Relaxed structures from a DFT study of Ce on Mo's site in MoSe2 (P63/mmc)

They can include metastable forms and reference structures, such as a clean host or a free molecule. Learned potentials proposed many of the starting structures, and made any amorphous part.

A periodic cell (CeMo17Se36, charge -2), relaxed in HSE06 with forces of up to 0.11 eV/Å left:
54
Lattice="9.916 0 0 4.958 8.5875 0 0 0 13.0926" pbc="T T T"
Se 1.809 0.867 1.503
Se 8.106 0.866 1.503
Se 9.917 3.992 1.502
Se 4.959 0.945 1.603
Se 3.299 3.813 1.646
Se 6.618 3.816 1.64
Se 4.961 6.688 1.64
Se 8.271 6.683 1.617
Se 11.56 6.685 1.605
Mo 3.347 1.876 3.258
Mo 6.556 1.888 3.258
Ce 9.905 1.9 3.257
Mo 4.959 4.772 3.258
Mo 8.26 4.812 3.258
Mo 11.561 4.819 3.257
Mo 6.646 7.605 3.259
Mo 9.916 7.632 3.258
Mo 13.179 7.594 3.258
Se 4.96 0.944 4.913
Se 3.299 3.813 4.869
Se 6.618 3.815 4.876
Se 4.959 6.687 4.878
Se 8.272 6.682 4.9
Se 11.561 6.683 4.909
Se 1.808 0.867 5.013
Se 8.105 0.861 5.012
Se 9.919 3.99 5.012
Se 3.308 1.909 8.167
Se 6.611 1.909 8.167
Se 9.918 1.909 8.165
Se 4.959 4.771 8.161
Se 8.261 4.77 8.167
Se 11.571 4.771 8.166
Se 6.609 7.632 8.167
Se 9.916 7.634 8.166
Se 13.224 7.634 8.165
Mo 1.658 0.957 9.805
Mo 4.963 0.958 9.807
Mo 8.268 0.958 9.805
Mo 3.313 3.821 9.806
Mo 6.611 3.821 9.806
Mo 9.921 3.821 9.805
Mo 4.961 6.678 9.806
Mo 8.266 6.682 9.805
Mo 11.574 6.682 9.805
Se 3.307 1.908 11.446
Se 6.614 1.908 11.446
Se 9.918 1.908 11.445
Se 8.262 4.77 11.444
Se 11.571 4.771 11.444
Se 6.61 7.632 11.444
Se 9.917 7.631 11.445
Se 13.224 7.633 11.444
Se 4.96 4.77 11.451

A periodic cell (CeMo17Se36, charge +2), relaxed in HSE06:
54
Lattice="9.916 0 0 4.958 8.5875 0 0 0 13.0926" pbc="T T T"
Se 8.082 0.849 1.544
Se 9.903 4.04 1.533
Se 1.807 0.849 1.559
Se 4.963 0.924 1.577
Se 6.661 3.797 1.647
Se 8.286 6.706 1.558
Se 11.563 6.692 1.607
Se 3.304 3.806 1.651
Se 4.965 6.675 1.655
Mo 3.393 1.84 3.249
Mo 11.571 4.841 3.248
Mo 6.495 1.874 3.274
Ce 9.881 1.936 3.276
Mo 4.989 4.739 3.266
Mo 8.228 4.926 3.274
Mo 6.696 7.549 3.269
Mo 9.899 7.631 3.262
Mo 13.173 7.585 3.271
Se 3.285 3.809 4.862
Se 6.652 3.803 4.897
Se 4.958 6.677 4.882
Se 11.557 6.686 4.919
Se 1.815 0.843 4.975
Se 4.939 0.929 4.951
Se 8.07 0.853 5.002
Se 9.898 4.06 5
Se 8.289 6.718 4.97
Se 3.307 1.904 8.197
Se 6.61 1.906 8.199
Se 9.918 1.906 8.194
Se 4.96 4.768 8.2
Se 8.263 4.769 8.2
Se 11.571 4.766 8.195
Se 6.611 7.63 8.2
Se 9.918 7.634 8.199
Se 13.225 7.631 8.196
Mo 1.659 0.96 9.829
Mo 4.963 0.96 9.832
Mo 8.27 0.959 9.827
Mo 3.311 3.819 9.83
Mo 6.617 3.82 9.832
Mo 9.923 3.822 9.826
Mo 4.963 6.685 9.83
Mo 8.27 6.684 9.83
Mo 11.576 6.683 9.826
Se 3.303 1.908 11.461
Se 6.612 1.908 11.458
Se 9.915 1.911 11.458
Se 4.953 4.77 11.459
Se 8.266 4.772 11.455
Se 11.567 4.773 11.457
Se 6.609 7.638 11.458
Se 9.919 7.634 11.455
Se 13.219 7.636 11.457

A periodic cell (CeMo17Se36, charge +2, net moment 2 μB), relaxed in HSE06:
54
Lattice="9.916 0 0 4.958 8.5875 0 0 0 13.0926" pbc="T T T"
Se 1.829 0.854 1.535
Se 8.093 0.854 1.535
Se 9.919 4.024 1.537
Se 4.965 0.938 1.589
Se 8.293 6.695 1.601
Se 11.553 6.694 1.591
Se 3.291 3.809 1.652
Se 6.628 3.811 1.656
Se 4.96 6.695 1.654
Mo 3.389 1.865 3.271
Mo 6.516 1.864 3.273
Ce 9.906 1.902 3.268
Mo 4.951 4.766 3.271
Mo 8.255 4.866 3.273
Mo 11.573 4.865 3.273
Mo 6.69 7.578 3.269
Mo 9.922 7.639 3.272
Mo 13.135 7.573 3.27
Se 3.29 3.811 4.891
Se 6.625 3.814 4.889
Se 4.96 6.699 4.885
Se 8.289 6.7 4.941
Se 1.828 0.858 5.003
Se 4.961 0.939 4.954
Se 8.093 0.86 5.005
Se 9.916 4.022 5.006
Se 11.555 6.697 4.952
Se 3.306 1.908 8.186
Se 6.611 1.908 8.186
Se 9.917 1.908 8.184
Se 4.958 4.771 8.183
Se 8.263 4.77 8.186
Se 11.569 4.77 8.185
Se 6.61 7.633 8.187
Se 9.916 7.634 8.187
Se 13.223 7.634 8.186
Mo 1.658 0.96 9.816
Mo 4.964 0.959 9.816
Mo 8.269 0.959 9.815
Mo 3.311 3.822 9.815
Mo 6.615 3.822 9.814
Mo 9.922 3.822 9.814
Mo 4.963 6.683 9.815
Mo 8.268 6.684 9.815
Mo 11.574 6.684 9.814
Se 3.305 1.909 11.445
Se 6.612 1.91 11.444
Se 9.916 1.909 11.446
Se 4.958 4.771 11.446
Se 8.263 4.771 11.442
Se 11.569 4.772 11.443
Se 6.61 7.633 11.444
Se 9.917 7.633 11.443
Se 13.222 7.633 11.443

A periodic cell (CeMo17Se36), relaxed in HSE06:
54
Lattice="9.916 0 0 4.958 8.5875 0 0 0 13.0926" pbc="T T T"
Se 8.085 0.854 1.535
Se 1.818 0.86 1.554
Se 4.953 0.95 1.631
Se 9.915 4.007 1.56
Se 8.287 6.694 1.612
Se 11.557 6.681 1.627
Se 3.309 3.822 1.652
Se 6.628 3.818 1.656
Se 4.964 6.699 1.656
Mo 3.344 1.895 3.272
Mo 6.548 1.889 3.272
Ce 9.888 1.884 3.268
Mo 4.966 4.777 3.272
Mo 11.575 4.816 3.272
Mo 8.258 4.851 3.272
Mo 6.678 7.587 3.271
Mo 9.914 7.632 3.272
Mo 13.168 7.587 3.272
Se 4.953 0.949 4.914
Se 3.31 3.821 4.892
Se 6.628 3.817 4.889
Se 4.966 6.7 4.887
Se 8.287 6.693 4.931
Se 11.558 6.68 4.917
Se 1.815 0.86 4.984
Se 8.089 0.854 5.005
Se 9.916 4.003 4.982
Se 3.307 1.907 8.179
Se 6.611 1.909 8.179
Se 9.918 1.908 8.179
Se 4.959 4.77 8.178
Se 8.263 4.771 8.179
Se 11.571 4.771 8.178
Se 6.612 7.633 8.181
Se 9.919 7.635 8.178
Se 13.222 7.632 8.18
Mo 1.658 0.959 9.816
Mo 4.963 0.959 9.814
Mo 8.268 0.959 9.815
Mo 3.311 3.821 9.814
Mo 6.614 3.822 9.815
Mo 9.921 3.821 9.813
Mo 4.963 6.682 9.814
Mo 8.269 6.684 9.814
Mo 11.573 6.684 9.814
Se 6.61 1.911 11.45
Se 8.264 4.773 11.447
Se 11.569 4.773 11.449
Se 6.61 7.634 11.449
Se 13.222 7.634 11.449
Se 3.307 1.911 11.451
Se 9.916 1.911 11.451
Se 4.958 4.772 11.451
Se 9.918 7.636 11.45

A periodic cell (CeMo17Se36), relaxed in HSE06:
54
Lattice="9.916 0 0 4.958 8.5875 0 0 0 13.0926" pbc="T T T"
Se 1.825 0.861 1.53
Se 8.097 0.86 1.534
Se 9.918 4.024 1.548
Se 4.961 0.931 1.593
Se 4.96 6.678 1.643
Se 8.274 6.708 1.6
Se 11.562 6.709 1.597
Se 3.286 3.809 1.663
Se 6.632 3.809 1.66
Mo 3.39 1.852 3.27
Mo 6.527 1.861 3.271
Ce 9.916 1.879 3.269
Mo 4.955 4.761 3.271
Mo 8.262 4.88 3.271
Mo 11.56 4.88 3.271
Mo 6.647 7.577 3.27
Mo 9.914 7.636 3.271
Mo 13.187 7.58 3.27
Se 4.962 0.93 4.949
Se 3.286 3.808 4.879
Se 6.632 3.808 4.881
Se 4.961 6.678 4.897
Se 8.274 6.707 4.941
Se 11.563 6.708 4.944
Se 1.825 0.861 5.009
Se 8.099 0.86 5.006
Se 9.918 4.022 4.994
Se 3.307 1.911 8.181
Se 6.61 1.91 8.181
Se 9.917 1.909 8.178
Se 4.958 4.77 8.177
Se 8.262 4.771 8.181
Se 11.57 4.772 8.18
Se 6.609 7.633 8.182
Se 9.916 7.635 8.181
Se 13.223 7.634 8.181
Mo 1.657 0.959 9.816
Mo 4.962 0.96 9.816
Mo 8.268 0.959 9.815
Mo 3.311 3.822 9.816
Mo 6.612 3.822 9.816
Mo 9.921 3.822 9.815
Mo 4.962 6.68 9.815
Mo 8.267 6.684 9.815
Mo 11.574 6.684 9.815
Se 8.262 4.772 11.449
Se 11.57 4.772 11.45
Se 6.609 7.633 11.449
Se 9.917 7.634 11.449
Se 13.223 7.633 11.449
Se 3.307 1.911 11.45
Se 6.611 1.91 11.45
Se 9.916 1.91 11.452
Se 4.958 4.77 11.454

A periodic cell (CeMo17Se36, net moment 2 μB), relaxed in DD-RSH-CAM with forces of up to 0.13 eV/Å left:
54
Lattice="9.916 0 0 4.958 8.5875 0 0 0 13.0926" pbc="T T T"
Se 1.826 0.857 1.536
Se 8.101 0.86 1.538
Se 9.918 4.025 1.544
Se 4.967 0.936 1.589
Se 8.28 6.705 1.608
Se 11.561 6.708 1.589
Se 3.276 3.805 1.661
Se 6.629 3.813 1.66
Se 4.959 6.681 1.652
Mo 3.394 1.855 3.27
Mo 6.527 1.863 3.27
Ce 9.919 1.892 3.27
Mo 4.948 4.752 3.271
Mo 8.258 4.87 3.271
Mo 11.563 4.883 3.271
Mo 6.655 7.582 3.27
Mo 9.924 7.637 3.271
Mo 13.167 7.583 3.271
Se 3.276 3.804 4.88
Se 6.629 3.812 4.881
Se 4.96 6.681 4.889
Se 8.28 6.704 4.933
Se 1.827 0.856 5.003
Se 4.968 0.935 4.952
Se 8.102 0.859 5.002
Se 9.918 4.023 4.998
Se 11.562 6.707 4.952
Se 3.307 1.909 8.181
Se 6.611 1.909 8.181
Se 9.917 1.909 8.178
Se 4.958 4.77 8.176
Se 8.261 4.771 8.181
Se 11.57 4.771 8.18
Se 6.609 7.632 8.181
Se 9.916 7.635 8.181
Se 13.223 7.633 8.18
Mo 1.657 0.959 9.816
Mo 4.962 0.959 9.816
Mo 8.269 0.959 9.815
Mo 3.312 3.822 9.816
Mo 6.612 3.822 9.816
Mo 9.92 3.821 9.815
Mo 4.962 6.68 9.815
Mo 8.267 6.683 9.815
Mo 11.573 6.684 9.815
Se 8.261 4.772 11.449
Se 11.57 4.772 11.45
Se 13.223 7.633 11.45
Se 3.306 1.91 11.451
Se 6.611 1.91 11.451
Se 9.916 1.91 11.453
Se 4.958 4.771 11.455
Se 6.609 7.632 11.45
Se 9.917 7.634 11.45

A periodic cell (CeMo17Se36, charge -1, net moment 1 μB), relaxed in DD-RSH-CAM with forces of up to 0.14 eV/Å left:
54
Lattice="9.916 0 0 4.958 8.5875 0 0 0 13.0926" pbc="T T T"
Se 1.817 0.862 1.52
Se 8.089 0.859 1.531
Se 9.913 4.01 1.532
Se 4.944 0.947 1.616
Se 8.281 6.703 1.604
Se 11.56 6.679 1.621
Se 3.311 3.823 1.652
Se 6.637 3.813 1.657
Se 4.963 6.694 1.651
Mo 3.345 1.897 3.27
Mo 6.533 1.872 3.271
Ce 9.928 1.891 3.27
Mo 4.976 4.772 3.27
Mo 11.575 4.81 3.27
Mo 8.262 4.87 3.271
Mo 6.663 7.585 3.27
Mo 9.911 7.629 3.271
Mo 13.176 7.593 3.27
Se 4.944 0.945 4.925
Se 3.311 3.822 4.889
Se 6.637 3.812 4.883
Se 4.963 6.693 4.89
Se 8.281 6.703 4.938
Se 11.561 6.678 4.92
Se 1.817 0.861 5.019
Se 8.09 0.857 5.009
Se 9.913 4.008 5.01
Se 3.306 1.91 8.178
Se 6.609 1.91 8.179
Se 9.916 1.909 8.176
Se 4.959 4.771 8.174
Se 8.261 4.771 8.179
Se 11.57 4.771 8.178
Se 6.609 7.633 8.179
Se 9.916 7.635 8.178
Se 13.222 7.633 8.178
Mo 1.657 0.959 9.816
Mo 4.962 0.959 9.816
Mo 8.268 0.959 9.816
Mo 3.312 3.822 9.815
Mo 6.612 3.822 9.816
Mo 9.921 3.821 9.815
Mo 4.962 6.681 9.815
Mo 8.267 6.684 9.816
Mo 11.573 6.683 9.815
Se 3.306 1.91 11.453
Se 6.61 1.909 11.453
Se 9.916 1.909 11.455
Se 4.959 4.771 11.457
Se 8.262 4.771 11.451
Se 11.57 4.771 11.452
Se 6.609 7.632 11.452
Se 9.917 7.633 11.453
Se 13.222 7.632 11.452

A periodic cell (CeMo17Se36, charge -2), relaxed in DD-RSH-CAM:
54
Lattice="9.916 0 0 4.958 8.5875 0 0 0 13.0926" pbc="T T T"
Se 1.809 0.867 1.502
Se 8.106 0.866 1.502
Se 9.917 3.992 1.501
Se 4.959 0.945 1.602
Se 3.299 3.813 1.646
Se 6.618 3.816 1.639
Se 4.961 6.688 1.639
Se 8.271 6.683 1.616
Se 11.561 6.685 1.604
Mo 3.347 1.876 3.258
Mo 6.556 1.888 3.258
Ce 9.905 1.9 3.257
Mo 4.959 4.772 3.258
Mo 8.26 4.812 3.258
Mo 11.561 4.819 3.257
Mo 6.646 7.604 3.259
Mo 9.916 7.632 3.258
Mo 13.179 7.594 3.258
Se 4.96 0.944 4.914
Se 3.299 3.813 4.87
Se 6.618 3.815 4.876
Se 4.96 6.687 4.879
Se 8.272 6.682 4.901
Se 11.561 6.684 4.91
Se 1.808 0.867 5.013
Se 8.105 0.862 5.013
Se 9.919 3.99 5.013
Se 3.308 1.909 8.166
Se 6.611 1.909 8.167
Se 9.917 1.909 8.164
Se 4.958 4.771 8.16
Se 8.261 4.77 8.166
Se 11.571 4.771 8.165
Se 6.609 7.632 8.166
Se 9.916 7.634 8.166
Se 13.223 7.634 8.165
Mo 1.658 0.957 9.805
Mo 4.963 0.958 9.807
Mo 8.269 0.958 9.805
Mo 3.313 3.821 9.806
Mo 6.611 3.821 9.806
Mo 9.921 3.821 9.805
Mo 4.961 6.678 9.806
Mo 8.266 6.682 9.805
Mo 11.574 6.682 9.805
Se 3.307 1.908 11.447
Se 6.613 1.908 11.447
Se 9.918 1.908 11.446
Se 8.262 4.769 11.445
Se 11.571 4.771 11.445
Se 6.61 7.631 11.445
Se 9.917 7.631 11.446
Se 13.223 7.633 11.445
Se 4.959 4.77 11.452

A periodic cell (CeMo17Se36, charge +2), relaxed in DD-RSH-CAM:
54
Lattice="9.916 0 0 4.958 8.5875 0 0 0 13.0926" pbc="T T T"
Se 8.083 0.851 1.54
Se 9.905 4.038 1.53
Se 1.808 0.85 1.555
Se 4.964 0.925 1.576
Se 6.66 3.797 1.645
Se 8.285 6.704 1.559
Se 11.564 6.693 1.608
Se 3.304 3.805 1.651
Se 4.965 6.675 1.655
Mo 3.389 1.839 3.249
Mo 11.568 4.84 3.248
Mo 6.5 1.873 3.274
Ce 9.881 1.931 3.274
Mo 4.988 4.739 3.266
Mo 8.23 4.919 3.274
Mo 6.696 7.552 3.269
Mo 9.897 7.63 3.262
Mo 13.173 7.588 3.272
Se 3.285 3.809 4.862
Se 6.65 3.804 4.898
Se 4.959 6.679 4.883
Se 11.557 6.687 4.919
Se 1.815 0.845 4.979
Se 4.94 0.93 4.952
Se 8.072 0.856 5.006
Se 9.899 4.057 5.001
Se 8.288 6.716 4.968
Se 3.307 1.904 8.196
Se 6.61 1.906 8.198
Se 9.918 1.906 8.193
Se 4.96 4.767 8.198
Se 8.263 4.768 8.199
Se 11.571 4.766 8.195
Se 6.611 7.63 8.2
Se 9.918 7.633 8.199
Se 13.224 7.631 8.195
Mo 1.659 0.96 9.829
Mo 4.963 0.96 9.832
Mo 8.271 0.959 9.827
Mo 3.311 3.819 9.829
Mo 6.617 3.821 9.832
Mo 9.924 3.822 9.826
Mo 4.963 6.685 9.83
Mo 8.27 6.684 9.83
Mo 11.576 6.683 9.826
Se 3.302 1.908 11.462
Se 6.612 1.908 11.458
Se 9.914 1.911 11.459
Se 4.952 4.771 11.46
Se 8.266 4.771 11.456
Se 11.567 4.773 11.458
Se 6.609 7.638 11.459
Se 9.919 7.634 11.456
Se 13.219 7.636 11.457

A periodic cell (CeMo17Se36, charge +2, net moment 2 μB), relaxed in DD-RSH-CAM:
54
Lattice="9.916 0 0 4.958 8.5875 0 0 0 13.0926" pbc="T T T"
Se 1.829 0.855 1.534
Se 8.093 0.854 1.535
Se 9.92 4.021 1.537
Se 4.965 0.937 1.586
Se 8.294 6.695 1.602
Se 11.553 6.693 1.588
Se 3.291 3.809 1.652
Se 6.629 3.81 1.657
Se 4.961 6.696 1.655
Mo 3.39 1.865 3.271
Mo 6.515 1.863 3.273
Ce 9.906 1.901 3.268
Mo 4.951 4.766 3.271
Mo 8.255 4.865 3.274
Mo 11.573 4.866 3.272
Mo 6.69 7.579 3.269
Mo 9.922 7.64 3.272
Mo 13.133 7.573 3.27
Se 3.29 3.812 4.89
Se 6.626 3.813 4.889
Se 4.96 6.7 4.884
Se 8.29 6.701 4.941
Se 1.828 0.86 5.004
Se 4.961 0.939 4.958
Se 8.092 0.861 5.005
Se 9.917 4.02 5.006
Se 11.554 6.698 4.955
Se 3.306 1.907 8.185
Se 6.611 1.908 8.185
Se 9.917 1.907 8.182
Se 4.957 4.77 8.182
Se 8.263 4.77 8.185
Se 11.569 4.77 8.184
Se 6.61 7.633 8.186
Se 9.916 7.634 8.187
Se 13.223 7.633 8.185
Mo 1.658 0.96 9.816
Mo 4.964 0.96 9.816
Mo 8.269 0.96 9.815
Mo 3.311 3.822 9.815
Mo 6.615 3.822 9.814
Mo 9.922 3.822 9.814
Mo 4.963 6.683 9.815
Mo 8.268 6.684 9.815
Mo 11.575 6.684 9.814
Se 3.304 1.909 11.446
Se 6.612 1.91 11.445
Se 9.916 1.91 11.448
Se 4.957 4.771 11.447
Se 8.263 4.771 11.443
Se 11.568 4.772 11.444
Se 6.609 7.633 11.445
Se 9.916 7.633 11.443
Se 13.221 7.633 11.444

A periodic cell (CeMo17Se36), relaxed in DD-RSH-CAM with forces of up to 0.10 eV/Å left:
54
Lattice="9.916 0 0 4.958 8.5875 0 0 0 13.0926" pbc="T T T"
Se 1.818 0.859 1.548
Se 8.085 0.853 1.527
Se 9.917 4.011 1.549
Se 4.955 0.95 1.629
Se 8.284 6.692 1.614
Se 11.56 6.684 1.626
Se 3.307 3.821 1.656
Se 6.627 3.82 1.656
Se 4.965 6.697 1.656
Mo 3.34 1.887 3.272
Mo 6.554 1.889 3.273
Ce 9.886 1.891 3.265
Mo 4.965 4.776 3.274
Mo 8.264 4.843 3.273
Mo 11.568 4.815 3.273
Mo 6.674 7.597 3.272
Mo 9.914 7.632 3.273
Mo 13.172 7.593 3.273
Se 4.956 0.949 4.917
Se 3.307 3.819 4.89
Se 6.628 3.818 4.89
Se 4.966 6.699 4.889
Se 8.284 6.691 4.931
Se 11.56 6.682 4.919
Se 1.812 0.861 4.99
Se 8.092 0.854 5.012
Se 9.916 4.005 4.993
Se 3.307 1.905 8.177
Se 6.612 1.907 8.177
Se 9.918 1.907 8.178
Se 4.958 4.769 8.176
Se 8.264 4.769 8.178
Se 11.571 4.77 8.176
Se 6.613 7.634 8.18
Se 9.919 7.634 8.177
Se 13.222 7.632 8.178
Mo 1.658 0.959 9.816
Mo 4.963 0.959 9.813
Mo 8.268 0.959 9.814
Mo 3.311 3.821 9.814
Mo 6.614 3.821 9.814
Mo 9.921 3.822 9.812
Mo 4.963 6.682 9.813
Mo 8.268 6.684 9.814
Mo 11.574 6.684 9.814
Se 8.264 4.773 11.448
Se 3.306 1.91 11.452
Se 6.61 1.91 11.451
Se 9.916 1.911 11.451
Se 4.957 4.772 11.451
Se 11.568 4.774 11.451
Se 6.609 7.635 11.45
Se 9.918 7.636 11.45
Se 13.222 7.635 11.45
